{"compound": "CdSnGe₂O₆(010) surface", "space_group": "C2/c", "system": "film thickness 10.0 Å", "method": "HSE06", "ionization potential [eV]": 5.92}
{"compound": "MgZrN₂(110) surface", "space_group": "I4₁/amd", "system": "film thickness 14.1 Å", "method": "LDA", "ionization potential [eV]": 4.25}
{"compound": "Th₂S₂SeH₂", "space_group": "R3̄m", "system": "2D form, 3-layer stack", "method": "rVV10", "ionization potential [eV]": 7.21}
{"compound": "PbSnSe₂(112̄0) surface", "space_group": "R3̄m", "system": "film thickness 4.3 Å", "method": "HISS", "ionization potential [eV]": 5.24}
{"compound": "laurionite-type SrHOI(010) surface", "system": "film thickness 10.5 Å", "method": "r2SCAN", "ionization potential [eV]": 5.41}
{"compound": "YScTe₃(010) surface", "space_group": "P2₁/m", "system": "film thickness 4.2 Å", "method": "HISS+SOC", "ionization potential [eV]": 6.22}
{"compound": "BaSrCa2Sb2O", "space_group": "I4mm", "system": "(100) surface, 9.6 Å film", "method": "r²SCAN+rVV10", "ionization potential [eV]": 2.62}
{"compound": "RuTlF6", "space_group": "R-3m", "system": "(11-20) surface, 7.7 Å film", "method": "HSE06", "ionization potential [eV]": 9.25}
{"compound": "PdPbF₆(112̄0) surface", "space_group": "R3̄m", "system": "film thickness 7.3 Å", "method": "PBEsol", "ionization potential [eV]": 8.33}
{"compound": "CaHSBr(112̄0) surface", "space_group": "P6₃mc", "system": "film thickness 6.5 Å", "method": "PBEsol", "ionization potential [eV]": 5.92}
{"compound": "Mg2Zn3Se5", "space_group": "I-4m2", "system": "(100) surface, 8.1 Å film", "method": "r2SCAN", "ionization potential [eV]": 6.21}
{"compound": "KZrF₅(001) surface", "space_group": "Immm", "system": "film thickness 9.1 Å", "method": "r2SCAN", "ionization potential [eV]": 9.92}
{"compound": "CsCNSe(010) surface", "space_group": "Pnma", "system": "film thickness 9.5 Å", "method": "r2SCAN", "ionization potential [eV]": 5.25}
{"compound": "Ca₂ZrO₄(010) surface", "space_group": "Pbam", "system": "film thickness 9.8 Å", "method": "r2SCAN", "ionization potential [eV]": 5.21}
{"compound": "ceria (CeO₂)", "space_group": "Fm3̄m", "system": "(111)-oriented surface, film thickness 15.6 Å", "method": "optB88-vdW", "ionization potential [eV]": 6.45, "lab value": "CeO2 (Fm-3m): ionisation energy = 7.7 eV (film, (111) face, photoelectron spectroscopy)"}
{"compound": "Hf₂Zr₃S₇Se₃", "space_group": "Cm", "system": "2D form, 1-layer", "method": "rVV10", "ionization potential [eV]": 6.07}
{"compound": "LuVO₃ perovskite(001) surface", "system": "film thickness 5.1 Å", "method": "rMS-RPBEl", "ionization potential [eV]": 3.51}
{"compound": "Bi₂Sb₂STe₅", "space_group": "P2/m", "system": "2D form, 2-layer stack", "method": "rVV10", "ionization potential [eV]": 5.19}
{"compound": "CaZnAs(001) surface", "space_group": "C2/m", "system": "film thickness 12.7 Å", "method": "PBEsol", "ionization potential [eV]": 3.23}
{"compound": "GaAlBi₂(112̄0) surface", "space_group": "R3m", "system": "film thickness 9.0 Å", "method": "HSE06", "ionization potential [eV]": 4.52}
{"compound": "BaPtTeO6", "space_group": "P312", "system": "(11-20) surface, 5.3 Å film", "method": "r2SCAN", "remark": "doubtful: the cells may differ in a second way, such as a distortion that only some of them made, so their differences needn't come from the stated change", "ionization potential [eV]": 6.14}
{"compound": "HgZn₃S₃Te(112̄0) surface", "space_group": "P3m1", "system": "film thickness 8.0 Å", "method": "PBEsol", "ionization potential [eV]": 5.49}
{"compound": "RaAs₂O₆(101̄1) surface", "space_group": "P3̄1m", "system": "film thickness 3.5 Å", "method": "HSE06", "ionization potential [eV]": 7.79}
{"compound": "CdSiN₂(010) surface", "space_group": "Pna2₁", "system": "film thickness 16.7 Å", "method": "HSE06", "ionization potential [eV]": 6.20}